Relaxed structures from a DFT study of Ba on Sb's site in Sb2S3 (Pnma)

They can include metastable forms and reference structures, such as a clean host or a free molecule. Learned potentials proposed many of the starting structures, and made any amorphous part.

A periodic cell (BaS36Sb23, charge -1), relaxed in r2SCAN+rVV10:
60
Lattice="0 0 -11.2231 0 -11.4668 0 -11.522 0 0" pbc="T T T"
Ba -0.011 -10.754 -10.752
Sb -9.682 -6.929 -10.641
Sb -1.858 -6.926 -10.616
Sb -5.758 -6.807 -10.345
S -5.784 -1.469 -10.151
S -9.606 -1.623 -10.149
S -1.959 -1.631 -10.146
S -5.763 -9.087 -9.449
S -9.46 -9.014 -9.343
S -2.06 -9.013 -9.337
S -11.518 -6.184 -8.798
Sb -0.021 -2.73 -8.816
Sb -7.654 -2.603 -8.849
Sb -3.909 -2.605 -8.833
S -7.624 -6.089 -8.701
S -3.893 -6.106 -8.692
S -0.01 -0.599 -7.441
S -7.69 -0.538 -7.394
S -3.853 -0.534 -7.394
Sb -7.674 -8.126 -7.257
Sb -11.509 -8.154 -7.245
Sb -3.833 -8.147 -7.238
S -9.609 -3.45 -6.623
S -5.764 -3.419 -6.609
S -1.919 -3.448 -6.635
S -9.606 -7.097 -5.931
S -1.891 -7.106 -5.931
S -5.739 -7.082 -5.828
Sb -9.603 -1.181 -5.633
Sb -1.946 -1.181 -5.631
Sb -5.774 -1.144 -5.621
Sb -11.511 -4.587 -4.838
Sb -7.663 -4.575 -4.845
Sb -3.844 -4.575 -4.848
S -0.021 -10.109 -4.566
S -7.679 -9.983 -4.643
S -3.876 -9.98 -4.64
S -7.699 -2.275 -3.899
S -3.831 -2.274 -3.905
S -0.004 -2.292 -3.89
Sb -5.783 -8.846 -3.443
Sb -9.622 -9.057 -3.238
Sb -1.931 -9.055 -3.249
S -9.58 -5.202 -3.104
S -1.927 -5.207 -3.108
S -5.751 -5.146 -3.101
S -9.442 -11.086 -1.838
S -2.092 -11.082 -1.841
S -5.764 -10.91 -1.817
Sb -9.563 -3.167 -1.593
Sb -1.915 -3.181 -1.591
Sb -5.736 -3.126 -1.542
S -7.721 -8.021 -1.075
S -3.811 -8.018 -1.057
S -0.004 -7.943 -0.953
S -11.495 -4.264 -0.347
S -7.636 -4.278 -0.347
S -3.84 -4.289 -0.343
Sb -7.66 -10.281 -0.123
Sb -3.876 -10.287 -0.127

A periodic cell (BaS36Sb23, charge +1), relaxed in r2SCAN+rVV10:
60
Lattice="0 0 -11.2231 0 -11.4668 0 -11.522 0 0" pbc="T T T"
Sb -3.836 -10.107 -11.108
Sb -5.814 -6.857 -10.555
Ba -11.377 -10.903 -10.521
Sb -2.021 -6.848 -10.505
Sb -9.553 -6.818 -10.218
S -9.574 -1.796 -10.162
S -1.929 -1.666 -10.175
S -5.768 -1.459 -10.204
S -5.774 -9.109 -9.49
S -2.058 -9.037 -9.354
S -9.46 -9.027 -9.208
Sb -7.586 -2.632 -8.863
Sb -3.892 -2.593 -8.87
S -3.869 -6.149 -8.76
Sb -0.022 -2.798 -8.762
S -7.703 -6.129 -8.654
S -0.004 -6.186 -8.64
S -11.507 -0.641 -7.448
S -7.686 -0.558 -7.411
S -3.842 -0.535 -7.421
Sb -3.926 -8.228 -7.321
Sb -11.42 -8.249 -7.217
Sb -7.656 -8.229 -7.088
S -1.923 -3.464 -6.664
S -9.589 -3.458 -6.636
S -5.737 -3.431 -6.604
S -1.949 -7.134 -6.025
S -9.587 -7.16 -5.872
S -5.732 -7.028 -5.923
Sb -1.95 -1.207 -5.655
Sb -9.56 -1.2 -5.636
Sb -5.763 -1.149 -5.636
Sb -7.636 -4.57 -4.852
Sb -3.849 -4.549 -4.854
Sb -11.483 -4.574 -4.846
S -3.923 -10.047 -4.679
S -0.115 -9.997 -4.617
S -7.712 -9.931 -4.623
S -11.512 -2.3 -3.895
S -7.688 -2.278 -3.902
S -3.824 -2.25 -3.91
Sb -2.039 -8.608 -3.793
Sb -5.801 -8.875 -3.412
Sb -9.733 -9.023 -3.162
S -9.569 -5.24 -3.138
S -5.735 -5.167 -3.116
S -1.922 -5.208 -3.13
S -9.463 -11.119 -1.878
S -5.681 -10.889 -1.823
S -1.637 -10.211 -1.609
Sb -9.579 -3.238 -1.592
Sb -1.868 -3.232 -1.566
Sb -5.73 -3.157 -1.549
S -0.464 -8.529 -1.232
S -7.714 -8.022 -1.042
S -3.905 -7.858 -0.921
S -11.488 -4.413 -0.387
S -7.62 -4.331 -0.364
Sb -7.628 -10.351 -0.258
S -3.823 -4.323 -0.336

A periodic cell (BaS36Sb23, atomic moments summing to 0.5 μB), relaxed in r2SCAN+rVV10 with forces of up to 0.16 eV/Å left:
60
Lattice="0 0 -11.2231 0 -11.4668 0 -11.522 0 0" pbc="T T T"
Sb -3.818 -10.108 -11.087
Ba -11.373 -10.894 -10.551
Sb -5.82 -6.857 -10.539
Sb -1.998 -6.87 -10.477
Sb -9.57 -6.814 -10.191
S -9.582 -1.801 -10.159
S -1.921 -1.663 -10.173
S -5.773 -1.479 -10.199
S -5.773 -9.087 -9.441
S -2.044 -9.059 -9.331
S -9.444 -9.039 -9.23
Sb -3.895 -2.607 -8.891
Sb -0.012 -2.821 -8.763
Sb -7.596 -2.655 -8.841
S -3.841 -6.139 -8.737
S -11.516 -6.231 -8.6
S -7.714 -6.132 -8.641
S -11.507 -0.642 -7.454
S -3.841 -0.551 -7.438
S -7.685 -0.546 -7.433
Sb -3.931 -8.213 -7.307
Sb -11.389 -8.326 -7.131
Sb -7.666 -8.259 -7.07
S -1.921 -3.468 -6.658
S -9.591 -3.436 -6.663
S -5.747 -3.436 -6.631
S -1.967 -7.13 -5.99
S -9.587 -7.156 -5.856
S -5.739 -7.039 -5.922
Sb -5.761 -1.164 -5.654
Sb -9.573 -1.137 -5.664
Sb -1.949 -1.21 -5.645
Sb -11.481 -4.552 -4.869
Sb -7.652 -4.553 -4.857
Sb -3.842 -4.601 -4.835
S -3.945 -10.074 -4.709
S -0.052 -9.988 -4.647
S -7.713 -9.94 -4.645
S -11.515 -2.279 -3.912
S -7.676 -2.271 -3.906
S -3.824 -2.271 -3.913
Sb -2.175 -8.543 -3.816
Sb -5.765 -8.887 -3.436
Sb -9.729 -9.042 -3.242
S -9.571 -5.213 -3.143
S -5.741 -5.178 -3.115
S -1.91 -5.19 -3.132
S -9.434 -11.106 -1.87
S -5.671 -10.88 -1.813
S -1.68 -10.222 -1.613
Sb -9.573 -3.217 -1.582
Sb -5.729 -3.15 -1.569
Sb -1.869 -3.2 -1.57
S -0.51 -8.536 -1.256
S -7.668 -7.996 -1.022
S -3.903 -7.854 -0.872
S -11.495 -4.405 -0.402
S -7.622 -4.322 -0.373
S -3.812 -4.314 -0.353
Sb -7.623 -10.324 -0.245

A periodic cell (BaS36Sb23, charge -1), relaxed in r2SCAN+rVV10 with forces of up to 0.16 eV/Å left:
60
Lattice="0 0 -11.2231 0 -11.4668 0 -11.522 0 0" pbc="T T T"
Sb -5.759 -6.934 -10.508
Sb -9.655 -6.838 -10.439
Sb -1.854 -6.832 -10.441
S -9.623 -1.42 -10.172
S -1.948 -1.422 -10.17
S -5.785 -1.445 -10.142
S -9.561 -9.156 -9.581
S -1.971 -9.157 -9.588
S -5.765 -9.185 -9.542
Sb -0.02 -2.574 -8.996
Sb -7.701 -2.556 -8.895
Sb -3.862 -2.558 -8.899
S -0.005 -6.158 -8.819
S -7.686 -6.219 -8.731
S -3.84 -6.218 -8.74
S -0.004 -0.6 -7.362
S -7.711 -0.536 -7.375
S -3.832 -0.538 -7.375
Ba 0.001 -8.835 -7.233
Sb -7.653 -8.174 -7.083
Sb -3.859 -8.167 -7.083
S -5.768 -3.428 -6.654
S -9.605 -3.475 -6.594
S -1.915 -3.474 -6.598
S -5.754 -7.078 -5.872
S -9.384 -7.113 -5.753
S -2.126 -7.113 -5.751
Sb -9.573 -1.212 -5.585
Sb -5.772 -1.183 -5.637
Sb -1.963 -1.212 -5.597
Sb -11.515 -4.587 -4.866
Sb -7.698 -4.589 -4.856
Sb -3.816 -4.59 -4.848
S -7.697 -10.06 -4.575
S -3.86 -10.06 -4.566
S -0.007 -10.119 -4.438
S -7.668 -2.277 -3.875
S -3.861 -2.277 -3.878
S -0.002 -2.318 -3.868
Sb -9.57 -8.899 -3.32
Sb -1.983 -8.902 -3.324
Sb -5.783 -8.968 -3.234
S -9.588 -5.166 -3.089
S -5.752 -5.214 -3.074
S -1.925 -5.164 -3.09
S -9.588 -10.952 -1.793
S -5.773 -11.019 -1.8
S -1.949 -10.952 -1.787
Sb -5.744 -3.192 -1.585
Sb -9.556 -3.111 -1.612
Sb -1.931 -3.11 -1.612
S -7.653 -8.066 -1.092
S -3.887 -8.061 -1.1
S -0.003 -7.985 -1.054
S -11.503 -4.187 -0.369
S -7.668 -4.26 -0.321
S -3.811 -4.254 -0.316
Sb -0.011 -10.264 -0.111
Sb -7.679 -10.302 -0.045
Sb -3.864 -10.293 -0.04

A periodic cell (BaS36Sb23, charge +1), relaxed in r2SCAN+rVV10 with forces of up to 0.18 eV/Å left:
60
Lattice="0 0 -11.2231 0 -11.4668 0 -11.522 0 0" pbc="T T T"
Sb -9.436 -7.032 -10.632
Sb -5.793 -6.877 -10.542
Sb -2.01 -6.858 -10.411
S -1.931 -1.421 -10.162
S -9.63 -1.439 -10.14
S -5.792 -1.432 -10.141
S -9.549 -9.249 -9.616
S -5.739 -9.155 -9.545
S -1.971 -9.171 -9.544
Sb -0.035 -2.587 -8.951
Sb -7.695 -2.539 -8.857
Sb -3.854 -2.494 -8.859
S -7.678 -6.282 -8.786
S -3.982 -6.198 -8.847
S -0.758 -6.146 -8.117
Sb -3.878 -8.235 -7.387
Ba -11.391 -8.999 -7.255
S -0.01 -0.641 -7.308
S -7.707 -0.534 -7.335
S -3.844 -0.485 -7.334
Sb -7.604 -8.239 -7.091
S -9.589 -3.478 -6.565
S -5.754 -3.415 -6.607
S -1.827 -6.799 -6.463
S -1.946 -3.39 -6.547
S -5.666 -7.105 -5.974
S -9.345 -7.154 -5.775
Sb -5.79 -1.159 -5.607
Sb -9.58 -1.242 -5.522
Sb -1.962 -1.166 -5.527
Sb -11.52 -4.56 -4.829
Sb -7.705 -4.585 -4.831
Sb -3.851 -4.517 -4.847
S -7.63 -10.047 -4.609
S -3.785 -9.86 -4.63
S -11.488 -10.079 -4.406
S -7.682 -2.294 -3.82
S -3.858 -2.273 -3.806
S -0.006 -2.302 -3.827
Sb -5.717 -8.862 -3.421
Sb -9.541 -8.834 -3.422
Sb -1.875 -8.882 -3.113
S -9.603 -5.2 -3.077
S -5.747 -5.218 -3.076
S -1.914 -5.243 -3.103
S -9.529 -10.967 -1.829
S -1.957 -10.968 -1.805
S -5.752 -10.878 -1.832
Sb -5.757 -3.219 -1.572
Sb -1.902 -3.242 -1.552
Sb -9.596 -3.186 -1.538
S -11.515 -8.066 -1.104
S -7.733 -8.02 -1.008
S -3.801 -8.025 -1.05
S -11.5 -4.319 -0.259
S -7.684 -4.309 -0.282
S -3.821 -4.298 -0.289
Sb -7.662 -10.413 -0.119
Sb -11.453 -10.34 -0.149
Sb -3.87 -10.29 0

A periodic cell (BaS72Sb47, charge -1), relaxed in r2SCAN+rVV10:
120
Lattice="0 11.4668 -11.2231 0 -11.4668 -11.2231 -11.522 0 -11.2231" pbc="T T T"
S -11.519 -0.555 -29.794
Ba -11.521 2.666 -29.613
Sb -9.568 -1.18 -28.031
Sb -11.519 -4.554 -27.273
S -7.667 1.42 -26.983
S -11.521 1.376 -26.845
S -11.519 -2.286 -26.291
S -7.665 -2.268 -26.309
Sb -9.551 2.598 -25.764
S -9.59 -5.177 -25.53
S -9.604 6.304 -25.522
S -9.583 0.546 -24.197
S -5.783 0.51 -24.218
Sb -5.753 -3.161 -24.014
Sb -9.591 -3.133 -24.029
S -11.52 -7.97 -23.469
S -7.678 3.455 -23.456
S -11.521 7.246 -22.755
S -7.686 7.22 -22.751
S -7.679 -4.242 -22.747
Sb -7.691 1.189 -22.451
Sb -3.858 1.196 -22.483
Sb -9.592 4.582 -21.714
Sb -5.711 4.571 -21.696
Sb -9.658 -6.808 -21.621
S -9.596 -1.424 -21.378
S -5.753 -1.425 -21.367
S -1.915 -1.403 -21.377
S -9.601 10.064 -21.378
S -9.569 -9.139 -20.78
S -1.954 2.328 -20.78
S -9.599 2.329 -20.708
S -5.752 2.31 -20.731
Sb -11.518 8.927 -20.183
Sb -11.52 -2.53 -20.127
Sb -7.675 -2.53 -20.121
Sb -3.834 -2.516 -20.095
Sb -7.682 8.951 -20.095
S -11.521 -6.157 -19.996
S -3.849 -6.229 -19.961
S -11.52 5.244 -19.959
S -7.67 5.24 -19.961
S -7.689 -6.21 -19.907
S -3.83 5.256 -19.907
S -11.52 -0.509 -18.595
S -7.69 -0.502 -18.599
S -3.831 -0.495 -18.583
S -7.685 10.972 -18.582
Sb -11.521 3.227 -18.437
Sb -7.701 3.235 -18.43
Sb -7.622 -8.181 -18.27
Sb -3.901 3.288 -18.269
S -9.604 -3.424 -17.818
S -5.756 -3.406 -17.843
S -1.92 -3.431 -17.816
S -9.597 8.035 -17.814
S -5.764 8.061 -17.841
S -1.909 -7.142 -17.163
S -9.611 4.325 -17.164
S -5.66 -7.106 -17.11
S -5.863 4.362 -17.109
S -9.348 -7.116 -16.935
S -2.173 4.351 -16.935
Sb -1.949 -1.181 -16.807
Sb -9.602 -1.147 -16.835
Sb -5.782 -1.147 -16.847
Sb -5.736 10.32 -16.845
Sb -7.71 -4.552 -16.054
Sb -3.855 -4.545 -16.065
Sb -7.662 6.922 -16.065
Sb -3.81 6.916 -16.051
S -3.835 -9.997 -15.781
S -3.854 1.421 -15.759
S -7.686 1.471 -15.783
S -11.52 -2.286 -15.093
S -7.683 -2.253 -15.072
S -3.853 -2.268 -15.088
S -3.835 9.215 -15.07
Sb -5.741 -8.922 -14.475
Sb -1.921 -8.901 -14.511
Sb -5.783 2.545 -14.477
Sb -9.601 2.566 -14.514
Sb -1.97 2.597 -14.539
S -5.755 -5.19 -14.294
S -1.93 -5.177 -14.307
S -5.764 6.276 -14.292
S -1.916 6.303 -14.298
S -1.917 -10.927 -13.019
S -9.606 0.544 -13.017
S -5.742 0.512 -12.995
S -1.94 0.546 -12.974
Sb -5.768 -3.162 -12.791
Sb -9.587 -3.129 -12.803
Sb -1.931 -3.133 -12.805
Sb -1.934 8.338 -12.803
S -3.875 -8.033 -12.287
S -7.648 3.436 -12.286
S -3.842 3.454 -12.233
S 0.001 3.466 -12.233
S 0.001 -4.208 -11.564
S -3.841 -4.243 -11.525
S -3.832 7.22 -11.527
Sb -0.003 -10.242 -11.281
Sb -7.667 1.197 -11.259
Sb -0.001 1.184 -11.281
Sb -3.835 1.188 -11.227
Sb -5.806 4.57 -10.473
Sb -1.923 4.582 -10.49
Sb -1.856 -6.808 -10.397
S -1.924 -1.424 -10.156
S -5.765 -1.424 -10.144
S -5.769 2.31 -9.506
S -1.923 2.329 -9.486
Sb -3.842 -2.53 -8.898
S -3.828 -0.502 -7.375
Sb -3.817 3.234 -7.205
S -1.916 -3.425 -6.595
Sb -1.917 -1.148 -5.612
Sb 0.001 -4.553 -4.865
S 0.001 1.481 -4.576

A periodic cell (BaS72Sb47, charge +1), relaxed in r2SCAN+rVV10:
120
Lattice="0 11.4668 -11.2231 0 -11.4668 -11.2231 -11.522 0 -11.2231" pbc="T T T"
Ba -11.384 2.464 -29.706
Sb -9.582 -1.25 -28.011
Sb -11.52 -4.591 -27.291
S -7.627 1.386 -27.025
S -11.491 1.363 -26.88
S -11.515 -2.323 -26.307
S -7.682 -2.315 -26.309
Sb -9.534 2.595 -25.881
S -9.605 6.281 -25.565
S -9.603 -5.238 -25.536
S -9.574 0.502 -24.265
S -5.735 0.496 -24.261
Sb -9.612 -3.223 -23.982
Sb -5.764 -3.228 -24.034
S -11.463 -8.015 -23.569
S -7.701 3.368 -23.519
S -11.508 7.199 -22.785
S -7.687 7.212 -22.782
S -7.69 -4.326 -22.741
Sb -11.465 -10.297 -22.648
Sb -7.718 1.078 -22.562
Sb -11.484 1.121 -22.511
Sb -3.838 1.167 -22.51
Sb -9.411 -7.021 -21.915
Sb -5.889 4.529 -21.898
Sb -9.627 4.557 -21.717
S -9.606 -1.463 -21.381
S -5.752 -1.461 -21.395
S -1.905 -1.437 -21.426
S -9.607 10.054 -21.414
S -9.507 -9.21 -20.847
S -9.627 2.26 -20.785
S -5.774 2.315 -20.766
S -1.991 2.32 -20.766
Sb -11.519 8.871 -20.252
Sb -7.667 -2.549 -20.109
Sb -3.833 -2.527 -20.118
S -4.05 5.268 -20.092
Sb -7.682 8.949 -20.142
S -7.611 -6.274 -19.968
S -11.513 5.193 -19.996
S -7.728 5.196 -20.039
S -3.784 -6.269 -19.946
Sb -3.97 3.222 -18.655
S 0 -0.657 -18.583
S -7.669 -0.512 -18.617
S -3.809 -0.505 -18.607
S -7.699 10.944 -18.599
Sb -11.517 3.177 -18.459
Sb -7.727 3.176 -18.483
Sb -7.556 -8.239 -18.311
S -5.735 -3.415 -17.865
S -1.923 -3.468 -17.817
S -9.589 -3.421 -17.842
S -9.593 7.978 -17.82
S -5.774 8.035 -17.849
S -1.875 4.607 -17.679
S -5.824 4.318 -17.271
S -1.886 -7.155 -17.19
S -9.617 4.302 -17.21
S -5.631 -7.134 -17.125
S -9.319 -7.178 -17.019
Sb -9.586 -1.155 -16.851
Sb -5.755 -1.156 -16.872
Sb -5.773 10.308 -16.877
Sb -1.928 -1.219 -16.811
Sb -7.699 -4.562 -16.079
Sb -3.838 -4.556 -16.075
Sb -7.692 6.888 -16.083
Sb -3.849 6.95 -16.097
S -7.665 1.48 -15.895
S -3.784 1.615 -15.902
S -3.817 -9.991 -15.818
S -11.509 1.487 -15.832
S -7.668 -2.271 -15.09
S -3.838 -2.291 -15.078
S -3.856 9.194 -15.066
Sb -5.731 2.616 -14.709
Sb -9.601 2.597 -14.606
Sb -5.738 -8.93 -14.53
Sb -1.898 -8.879 -14.545
Sb -1.892 2.562 -14.368
S -1.906 6.245 -14.358
S -5.764 -5.215 -14.311
S -1.924 -5.226 -14.317
S -5.752 6.238 -14.336
S -1.909 -10.931 -13.072
S -9.554 0.539 -13.097
S -5.76 0.616 -13.107
S -1.943 0.489 -13.048
Sb -9.588 -3.154 -12.837
Sb -5.763 -3.179 -12.84
Sb -1.905 -3.218 -12.777
Sb -1.932 8.272 -12.833
S -3.831 -8.022 -12.278
S -3.789 3.43 -12.316
S -0.02 3.388 -12.302
S -7.679 3.513 -12.265
S -3.829 7.172 -11.553
S -3.844 -4.263 -11.53
S -0.004 -4.324 -11.494
Sb -7.59 1.154 -11.341
Sb -3.841 1.19 -11.256
Sb -1.893 4.526 -10.567
Sb -5.672 4.629 -10.375
Sb -2.062 -6.817 -10.345
S -5.774 -1.41 -10.183
S -1.913 -1.425 -10.171
S -5.711 2.286 -9.581
S -1.918 2.271 -9.555
Sb -3.842 -2.499 -8.915
Sb -0.013 -2.526 -8.879
S -0.795 -6.138 -8.088
S -3.853 -0.486 -7.383
S -0.002 -0.499 -7.371
Sb -3.784 3.168 -7.16
S -1.942 -3.363 -6.597
Sb -1.928 -1.114 -5.61
Sb 0 -4.536 -4.874
S -0.001 -2.274 -3.881

A periodic cell (BaS36Sb23, charge +1), relaxed in r2SCAN+rVV10 with forces of up to 0.11 eV/Å left:
60
Lattice="0 0 -11.2231 0 -11.4668 0 -11.522 0 0" pbc="T T T"
S -11.507 -4.371 -11.031
Sb -9.471 -6.936 -10.783
Sb -2.057 -6.923 -10.793
Sb -5.765 -6.879 -10.486
S -5.782 -1.41 -10.144
S -9.581 -1.332 -10.068
S -1.952 -1.324 -10.062
S -9.604 -9.12 -9.665
S -1.938 -9.113 -9.666
S -5.773 -9.178 -9.608
S -0.017 -5.69 -9.405
S -3.852 -6.22 -8.854
Sb -7.694 -2.536 -8.908
Sb -3.851 -2.53 -8.92
Sb -0.007 -2.456 -8.894
S -7.684 -6.225 -8.843
Ba -0.004 -8.717 -7.281
S -7.655 -0.527 -7.326
S -3.88 -0.53 -7.328
Sb -3.862 -8.137 -7.153
S -11.52 -0.49 -7.227
Sb -7.656 -8.141 -7.15
S -9.561 -3.456 -6.518
S -1.951 -3.46 -6.522
S -5.758 -3.463 -6.409
S -5.758 -7.051 -5.93
S -9.387 -7.049 -5.851
S -2.135 -7.04 -5.857
Sb -5.765 -1.107 -5.734
Sb -9.622 -1.201 -5.496
Sb -1.9 -1.21 -5.497
Sb -11.518 -4.604 -4.93
Sb -7.705 -4.656 -4.752
Sb -3.807 -4.662 -4.744
S -3.884 -10.051 -4.642
S -7.683 -10.049 -4.649
S -0.016 -10.082 -4.525
S -0.001 -2.331 -3.884
S -7.841 -2.383 -3.569
S -3.679 -2.379 -3.577
Sb -5.788 -8.975 -3.383
Sb -9.585 -8.927 -3.36
Sb -1.984 -8.941 -3.353
S -9.668 -5.31 -3.034
S -1.836 -5.305 -3.036
S -5.747 -5.239 -2.996
S -9.588 -10.99 -1.853
S -5.775 -10.993 -1.843
S -1.974 -10.995 -1.843
Sb -9.477 -3.246 -1.691
Sb -2.021 -3.227 -1.706
Sb -5.741 -3.142 -1.587
S -7.67 -8.094 -1.163
S -3.887 -8.086 -1.155
S -0.013 -8.049 -1.192
S -7.645 -4.207 -0.289
S -3.832 -4.196 -0.284
Sb -0.034 -10.312 -0.177
Sb -7.68 -10.345 -0.101
Sb -3.911 -10.329 -0.074

A periodic cell (BaS36Sb23, charge +1), relaxed in HSE06:
60
Lattice="0 0 -11.2231 0 -11.4668 0 -11.522 0 0" pbc="T T T"
Sb -9.41 -7.046 -10.65
Sb -5.784 -6.887 -10.547
Sb -2.018 -6.88 -10.391
S -9.626 -1.443 -10.122
S -5.789 -1.434 -10.122
S -1.931 -1.427 -10.139
S -9.556 -9.234 -9.622
S -5.734 -9.143 -9.574
S -1.976 -9.171 -9.548
S -3.978 -6.209 -8.86
Sb -7.691 -2.517 -8.85
Sb -0.033 -2.55 -8.937
S -7.657 -6.31 -8.816
Sb -3.858 -2.474 -8.85
S -0.785 -6.167 -8.124
Sb -3.901 -8.21 -7.377
S -7.705 -0.554 -7.315
S -0.01 -0.647 -7.282
S -3.84 -0.508 -7.312
Ba -11.406 -9.007 -7.237
Sb -7.596 -8.214 -7.103
S -9.589 -3.464 -6.551
S -5.754 -3.406 -6.59
S -1.866 -6.831 -6.473
S -1.946 -3.396 -6.537
S -5.674 -7.09 -5.988
S -9.336 -7.184 -5.793
Sb -5.791 -1.17 -5.613
Sb -9.578 -1.256 -5.514
Sb -1.963 -1.19 -5.525
Sb -11.52 -4.56 -4.834
Sb -7.713 -4.57 -4.829
Sb -3.85 -4.503 -4.842
S -7.622 -10.04 -4.599
S -3.788 -9.854 -4.61
S -11.488 -10.075 -4.397
S -7.68 -2.307 -3.837
S -3.857 -2.283 -3.819
S -0.003 -2.323 -3.843
Sb -5.715 -8.879 -3.419
Sb -9.538 -8.847 -3.435
Sb -1.876 -8.902 -3.106
S -9.605 -5.188 -3.095
S -5.751 -5.197 -3.089
S -1.911 -5.214 -3.114
S -1.949 -10.953 -1.791
S -9.529 -10.937 -1.828
S -5.762 -10.84 -1.817
Sb -1.903 -3.25 -1.559
Sb -5.751 -3.243 -1.57
Sb -9.591 -3.213 -1.545
S -11.507 -8.075 -1.098
S -7.734 -8.034 -1.005
S -3.785 -8.031 -1.035
S -11.502 -4.292 -0.279
S -7.683 -4.302 -0.294
S -3.816 -4.289 -0.297
Sb -11.45 -10.328 -0.17
Sb -7.671 -10.398 -0.127
Sb -3.867 -10.269 -0.003

A periodic cell (BaS36Sb23, charge -1), relaxed in HSE06:
60
Lattice="0 0 -11.2231 0 -11.4668 0 -11.522 0 0" pbc="T T T"
Sb -5.755 -6.943 -10.513
Sb -9.66 -6.85 -10.439
Sb -1.847 -6.847 -10.445
S -9.62 -1.427 -10.157
S -1.947 -1.43 -10.155
S -5.783 -1.453 -10.118
S -5.765 -9.176 -9.561
S -9.562 -9.145 -9.586
S -1.969 -9.146 -9.591
Sb -0.019 -2.537 -8.984
Sb -7.701 -2.533 -8.883
Sb -3.863 -2.536 -8.886
S -7.683 -6.246 -8.759
S -3.838 -6.243 -8.766
S -0.006 -6.196 -8.845
S -7.717 -0.556 -7.354
S -3.826 -0.559 -7.355
S -0.006 -0.607 -7.341
Ba 0 -8.829 -7.21
Sb -7.638 -8.142 -7.086
Sb -3.873 -8.137 -7.089
S -9.607 -3.463 -6.579
S -1.912 -3.461 -6.582
S -5.768 -3.413 -6.643
S -5.754 -7.068 -5.878
S -9.372 -7.128 -5.764
S -2.139 -7.126 -5.765
Sb -9.578 -1.224 -5.582
Sb -5.772 -1.192 -5.64
Sb -1.962 -1.224 -5.592
Sb -11.513 -4.577 -4.873
Sb -7.702 -4.578 -4.859
Sb -3.81 -4.579 -4.85
S -7.695 -10.06 -4.553
S -3.861 -10.06 -4.547
S -0.008 -10.109 -4.435
S -7.67 -2.293 -3.894
S -3.858 -2.292 -3.896
S -0.002 -2.335 -3.88
Sb -9.568 -8.919 -3.324
Sb -1.99 -8.924 -3.324
Sb -5.783 -8.994 -3.225
S -9.584 -5.151 -3.111
S -5.752 -5.182 -3.092
S -1.926 -5.15 -3.111
S -5.774 -11.005 -1.777
S -9.597 -10.924 -1.78
S -1.941 -10.927 -1.774
Sb -5.744 -3.206 -1.589
Sb -9.562 -3.14 -1.621
Sb -1.925 -3.136 -1.622
S -7.652 -8.078 -1.081
S -3.887 -8.076 -1.087
S -0.004 -7.998 -1.046
S -11.506 -4.178 -0.38
S -7.672 -4.245 -0.336
S -3.811 -4.238 -0.332
Sb -0.013 -10.253 -0.117
Sb -7.681 -10.286 -0.048
Sb -3.865 -10.28 -0.041

A periodic cell (BaS36Sb23, charge +1), relaxed in DD-RSH-CAM:
60
Lattice="0 0 -11.2231 0 -11.4668 0 -11.522 0 0" pbc="T T T"
Sb -9.413 -7.044 -10.65
Sb -5.785 -6.887 -10.549
Sb -2.016 -6.877 -10.394
S -9.627 -1.441 -10.126
S -5.791 -1.433 -10.126
S -1.933 -1.426 -10.143
S -9.555 -9.238 -9.623
S -5.736 -9.146 -9.572
S -1.976 -9.172 -9.547
S -3.978 -6.207 -8.859
Sb -0.034 -2.554 -8.94
Sb -7.692 -2.52 -8.85
Sb -3.859 -2.477 -8.85
S -7.66 -6.307 -8.814
S -0.785 -6.165 -8.122
Sb -3.898 -8.212 -7.377
S -7.706 -0.553 -7.316
S -0.01 -0.646 -7.284
S -3.841 -0.506 -7.313
Ba -11.405 -9.005 -7.236
Sb -7.597 -8.216 -7.103
S -9.589 -3.466 -6.552
S -5.754 -3.408 -6.591
S -1.86 -6.828 -6.472
S -1.945 -3.397 -6.538
S -5.674 -7.09 -5.985
S -9.339 -7.182 -5.791
Sb -5.791 -1.168 -5.611
Sb -9.579 -1.253 -5.514
Sb -1.962 -1.188 -5.524
Sb -11.52 -4.562 -4.834
Sb -7.712 -4.572 -4.83
Sb -3.849 -4.505 -4.843
S -7.622 -10.041 -4.603
S -3.785 -9.855 -4.615
S -11.488 -10.079 -4.398
S -7.681 -2.305 -3.836
S -3.858 -2.28 -3.817
S -0.004 -2.321 -3.842
Sb -5.715 -8.876 -3.422
Sb -9.539 -8.845 -3.436
Sb -1.875 -8.902 -3.105
S -9.605 -5.19 -3.093
S -5.75 -5.199 -3.087
S -1.911 -5.216 -3.112
S -1.951 -10.956 -1.791
S -9.529 -10.939 -1.83
S -5.762 -10.842 -1.819
Sb -5.75 -3.241 -1.569
Sb -1.902 -3.247 -1.557
Sb -9.59 -3.209 -1.544
S -11.508 -8.073 -1.1
S -7.732 -8.032 -1.008
S -3.785 -8.029 -1.036
S -11.501 -4.294 -0.276
S -7.682 -4.303 -0.289
S -3.815 -4.29 -0.293
Sb -11.451 -10.33 -0.167
Sb -7.67 -10.398 -0.124
Sb -3.868 -10.272 -0.002
